First-principles data

DD-r²SCANH+SOC predicts that CsSrH<sub>2</sub>F [P4/mmm, No. 123] has a calculated band gap of 5.45 eV.
DFT-HSE06 predicts that Ti<sub>2</sub>Sn<sub>2</sub>Te<sub>3</sub>SSe<sub>4</sub> [P1, No. 1] (applied [010]–[001] shear of +1.2%) has a calculated band gap of 0.93 eV.
vdW-DF2 predicts that ZnIn<sub>2</sub>GeN<sub>4</sub> [I-42m, No. 121] has a calculated band gap of 0.00 eV.
HSE06+D3 gives CSe<sub>2</sub> [Cmce, No. 64] (4.5 GPa) a calculated band gap of 1.90 eV.
DFT-HSE06 predicts that TiSTe [P-3m1, No. 164] (-4.5% biaxial (0001) strain at constant perpendicular cell length) has a calculated band gap of 0.00 eV.
DFT-r2SCAN predicts that MgMn<sub>3</sub>SeTe<sub>3</sub> [C2, No. 5] has a calculated band gap of 2.02 eV.
HSE06+D3(BJ) gives Ga<sub>2</sub>Se<sub>2</sub>S<sub>3</sub> [C2/m, No. 12] a calculated band gap of 1.64 eV.
HISS gives RaAgSF [P4/nmm, No. 129] a calculated band gap of 2.73 eV.
DFT-HSE06 predicts that BeCdSnSiP<sub>4</sub> [I-4, No. 82] has a calculated band gap of 1.52 eV.
DFT-HSE06 predicts that WAs<sub>2</sub> [P6<sub>4</sub>22, No. 181] has a calculated band gap of 0.00 eV.
DFT-r2SCAN gives Li<sub>2</sub>GaBO<sub>4</sub> [I-4, No. 82] a calculated band gap of 5.35 eV.
DD-r²SCANH gives ZnO [P3m1] a calculated band gap of 3.21 eV. As measured, ZnO (P63mc) has a band gap of 3.37 eV (300 K).
DFT-r2SCAN gives TiPd2 [Immm] a calculated band gap of 0.00 eV.
DFT-PBEsol predicts that Ca<sub>4</sub>Sc<sub>2</sub>Ga<sub>4</sub>O<sub>13</sub> [I-42m, No. 121] has a calculated band gap of 3.33 eV.
DFT-HSE06 gives rutile WO<sub>2</sub> (ε<sub>biax</sub> = -0.5% in the (100) plane) a calculated band gap of 0.00 eV.
rSCAN predicts that TaCo2Sb2 [P-3m1] has a calculated band gap of 0.00 eV.
PBEsol+DMFT predicts that TiV<sub>2</sub>CN<sub>2</sub> [P3m1, No. 156] (keeping the TiW<sub>2</sub>CN<sub>2</sub> lattice) has a calculated band gap of 0.00 eV.
DFT-HSE06 gives GeSi2 [I-4m2] a calculated band gap of 1.12 eV.
HISS predicts that CsGaH<sub>4</sub> [F-43m, No. 216] has a calculated band gap of 6.30 eV.
DFT-HSE06 gives LaO<sub>2</sub> [Immm, No. 71] a calculated band gap of 4.58 eV.
DFT-HSE06 gives Ge4SiC3 [P3m1] a calculated band gap of 0.00 eV.
DFT (LDA) predicts that SnPt<sub>2</sub>S<sub>2</sub>Te<sub>4</sub> [C2/m, No. 12] has a calculated band gap of 0.00 eV.
LDA (VWN) predicts that anatase-type TaNO (ε<sub>biax</sub> = -4.5% in the (001) plane) has a calculated band gap of 1.92 eV. Measurements on unstrained TaNO (P21/c) find a band gap of 2.4 eV (powder, metal-loaded photocatalyst).
HISS gives Ba<sub>2</sub>MgIn<sub>3</sub> [Cm, No. 8] (+1.5% biaxial (001) strain at constant perpendicular cell length) a calculated band gap of 0.00 eV.
HSEsol predicts that Cu<sub>2</sub>HgPbS<sub>4</sub> [I-42m, No. 121] has a calculated band gap of 0.00 eV.
DFT-HSE06 predicts that BaSr<sub>2</sub>Zn<sub>3</sub>O<sub>6</sub> [C2, No. 5] (1.5 GPa) has a calculated band gap of 3.91 eV.
vdW-DF2 gives tetragonal BaMoO<sub>4</sub> a calculated band gap of 3.78 eV. In the lab, BaMoO4 (I41/a) shows an optical gap of 4.5 eV (scheelite, powder, ball-milled 5 h at 500 rpm, crystallite size 24 nm, UV-Vis absorption).
DFT (LDA) predicts that Rb<sub>2</sub>PdF<sub>3</sub>Br [Amm2, No. 38] has a calculated band gap of 1.32 eV.
GLLB-SC predicts that AlN [F-43m] (-0.75% uniaxial strain along [111]) has a calculated band gap of 5.93 eV. In experiments on unstrained AlN (zincblende, F-43m), the band gap is 5.34 eV.
r²SCAN+D3(BJ)-ATM+SOC predicts that Pt2CuAg5 [I4/mmm] has a calculated band gap of 0.00 eV.
HISS predicts that SrZnO<sub>2</sub> [P3<sub>1</sub>21, No. 152] has a calculated band gap of 4.72 eV. When SrZnO2 (Pnma) is measured, the band gap is 3.95 eV (nanostructure, optical absorption edge).
HSEsol gives PbSiGe<sub>2</sub> [C2/m, No. 12] a calculated band gap of 0.00 eV.